Calculated properties

Ag$_{2}$CoAl$_{3}$ in P4/mmm, #123 (in the unit cell of Ir$_{2}$CoAl$_{3}$) was studied in r²SCAN (remark: without LO-TO splitting), where its top zone-centre optical mode equals 469 1/cm.
In$_{4}$Ga$_{2}$As$_{3}$Sb$_{3}$ in P3m1, #156 (ε = +1% along [1-100], all other strain components zero) was studied in r²SCAN (remark: without LO-TO splitting), where its top zone-centre optical mode equals 244 1/cm.
Co3Al2Ge2 in Immm (+1% biaxial strain in the (100) plane, other dimensions held) was studied in CHGNet 0.3.0 (machine-learned potential) (remark: without LO-TO splitting), where its top zone-centre optical mode equals 246 1/cm.
Within HSE06, Rh2AgZn3 in P4/mmm (remark: without LO-TO splitting) is found to have a top zone-centre optical mode of 218 1/cm.
BaSn$_{2}$Te$_{3}$ in P-3m1, #164 was studied in r²SCAN (remark: without LO-TO splitting), where its top zone-centre optical mode equals 132 1/cm.
Within PBEsol, Cu$_{2}$In in Cmcm, #63 ((001) biaxial strain, ε = +1%) (remark: without LO-TO splitting) is found to have a top zone-centre optical mode of 226 1/cm.
Within SG4, Pd$_{2}$P in Fm-3m, #225 (remark: without LO-TO splitting) is found to have a top zone-centre optical mode of 285 1/cm.
Experimentally, As2Te3 (R-3m) has a highest zone-centre phonon of 198.3 cm⁻¹ (powder, 295 K, Raman scattering). rhombohedral arsenic(III) telluride was studied in BEEF-vdW (remark: without LO-TO splitting), where its top zone-centre optical mode equals 193 1/cm.
hexagonal close-packed ruthenium metal (ε = +3% along [0001], all other strain components zero) was studied in LDA (remark: without LO-TO splitting), where its top zone-centre optical mode equals 223 1/cm.
Within PET-MAD-S 1.6+D3(BJ) (machine-learned potential), BaSe2Te in Cc (remark: doubtful: it relaxed to a cell whose proportions differ from the given one's by over 8%; without LO-TO splitting) is found to have a top zone-centre optical mode of 217 1/cm.
Within HSE06, MgVO$_{3}$ in Cmcm, #63 (ε = -3% along [001], all other strain components zero) (remark: without LO-TO splitting) is found to have a top zone-centre optical mode of 1037 1/cm.
Within PBEsol, Sc$_{4}$PTe$_{4}$ in C2/m, #12 (remark: without LO-TO splitting) is found to have a top zone-centre optical mode of 301 1/cm.
LuScS$_{2}$BrCl in Pmm2, #25 was studied in SevenNet-l3i5+D3(BJ) (machine-learned potential) (remark: without LO-TO splitting), where its top zone-centre optical mode equals 323 1/cm.
Within HSE06, vanadium monoselenide in P6$_{3}$/mmc, #194 ((0001) biaxial strain, ε = -0.8%) (remark: not the ground state; without LO-TO splitting) is found to have a top zone-centre optical mode of 263 1/cm.
Within r²SCAN, Rb2CdF4 in I4/mmm (+1.6% biaxial strain in the (001) plane, other dimensions held) (remark: without LO-TO splitting) is found to have a top zone-centre optical mode of 386 1/cm.
Rb$_{2}$TaSBr$_{5}$ in I4mm, #107 was studied in PET-OMAD-S (machine-learned potential) (remark: without LO-TO splitting), where its top zone-centre optical mode equals 461 1/cm.
zirconium mononitride in P6$_{3}$/mmc, #194 was studied in PET-OMAD-S (machine-learned potential) (remark: without LO-TO splitting), where its top zone-centre optical mode equals 630 1/cm.
Experiment gives unstrained ZnSe (zinc blende, F-43m) a highest zone-centre phonon of 205 cm⁻¹ (powder, 300 K, Raman scattering). wurtzite zinc(II) selenide (+0.5% [11-20] uniaxial strain) was studied in PBEsol+U (remark: without LO-TO splitting), where its top zone-centre optical mode equals 214 1/cm.
SnSi$_{6}$C in P3m1, #156 (pressure: 5 GPa) was studied in PBEsol (remark: without LO-TO splitting), where its top zone-centre optical mode equals 600 1/cm.
In the lab, unstrained ZnMoO4 (P2/c) shows a highest zone-centre phonon of 878 cm⁻¹ (powder, FT-Raman). Within MACE-MPA-0 (machine-learned potential), monoclinic zinc molybdate (+3% [001] uniaxial strain) (remark: without LO-TO splitting) is found to have a top zone-centre optical mode of 816 1/cm.
ordered HgBr$_{0.5}$I$_{0.5}$ in P4$_{2}$cm, #101 (in the unit cell of Au$_{2}$BrI) was studied in HSE06+D3(BJ) (remark: doubtful: it relaxed to a cell whose proportions differ from the given one's by over 8%; without LO-TO splitting), where its top zone-centre optical mode equals 188 1/cm.
ordered Hf$_{0.5}$Zr$_{0.5}$PtGa$_{2}$ in Amm2, #38 was studied in r²SCAN (remark: without LO-TO splitting), where its top zone-centre optical mode equals 249 1/cm.
In experiments on CdTe (F-43m) at ambient pressure, the highest zone-centre phonon is 141 cm⁻¹ (Raman scattering). Within PBEsol, zinc-blende cadmium telluride in F-43m, #216 (pressure: 3 GPa) (remark: without LO-TO splitting) is found to have a top zone-centre optical mode of 158 1/cm.
Within SevenNet-l3i5 (machine-learned potential), ordered PbS$_{0.5}$Se$_{0.5}$ in I4$_{1}$/amd, #141 (pressure: 1 GPa) (remark: without LO-TO splitting) is found to have a top zone-centre optical mode of 166 1/cm.